First-principles data

* Lu3CuO6 in P-1, triclinic: HSE06 theoretical smallest direct gap 2.243 eV
* Al2Ge2O7 in C2/m, monoclinic, at 9 GPa: HSE06 theoretical smallest direct gap 6.211 eV
* SrNb2O6 in P-31m, trigonal, -2.4% biaxial strain in the (0001) plane: vdW-DF2 theoretical smallest direct gap 3.829 eV; vs expt.: unstrained SrNb2O6 (P21/c): band gap 4.18 eV (powder, UV-vis diffuse reflectance absorption edge)
* NaAlAsH in P6_3mc, hexagonal: DD-RSH-CAM theoretical smallest direct gap 3.606 eV